compound & symmetry & case & experiment & theory & remark & work function Φ [eV] \\
\hline
SrMgZn & P6̄m2, No. 187 & (112̄0) face, film 12.0 angstroms in thickness & - & LDA & - & 3.22 \\
TiTaMnIr & - & (110) slab, thickness ~9 Å, Pd replacing the outermost Ir atoms & - & PBEsol & - & 4.51 \\
In₂AlN₂P & Imm2, No. 44 & (0 1 0) face, film 10.0 angstroms in thickness & - & HSE06 & - & 3.68 \\
ScPt₂Zn & I4̄m2, No. 119 & (1 0 0) face, film 7.6 angstroms in thickness & - & LDA & - & 4.49 \\
Sc5GeTe5 & C2/m & (100) surface, 18.1 Å film & - & r2SCAN+SOC & - & 3.96 \\
CoNiCu2 & R-3m & (11-20) surface, 3.7 Å film & - & HISS & doubtful: the cells may be in different spin or electronic states, so their differences needn't come from the stated change & 4.16 \\
Sc2SbSe & P-6m2 & (11-20) surface, 7.9 Å film & - & LDA & - & 4.18 \\
MgZrAg & - & (110) slab, slab thickness of about 12 Å, indexed in the ordered cell, Ag atoms nearest the surface replaced with Au & - & SCAN+rVV10 & - & 4.13 \\
Sc₄CS₃ & I4/mmm, No. 139 & (1 0 0) face, film 12.6 angstroms in thickness & - & r2SCAN & - & 2.75 \\
NiAu₂In & I4/mmm, No. 139 & (1 0 0) face, film 8.1 angstroms in thickness & - & PBEsol & - & 4.80 \\
Pt₆Cu₅Sb & Immm, No. 71 & (0 0 1) face, film 11.9 angstroms in thickness & - & r2SCAN+SOC & - & 5.09 \\
FeIn₂Se₄ & I4̄2m, No. 121 & (1 0 1) face, film 10.3 angstroms in thickness & - & PBEsol & - & 4.84 \\
Ba₂AgO₄ & I4/mmm, No. 139 & (1 0 0) face, film 10.3 angstroms in thickness & - & PBEsol & - & 4.41 \\
Si2Te3 & - & sheet & - & HISS & - & 5.07 \\
La₂CuSi & R3m, No. 160 & (112̄0) face, film 6.3 angstroms in thickness & - & LDA & - & 3.26 \\
PtTe₂ & P6₃mc, No. 186 & 2D sheet, 3-layer slab & PtTe2 (1T, P-3m1): work function 4.65 eV (single crystal, (001) face, ultraviolet photoelectron spectroscopy) & r2SCAN+D3(BJ) & doubtful & 4.36 \\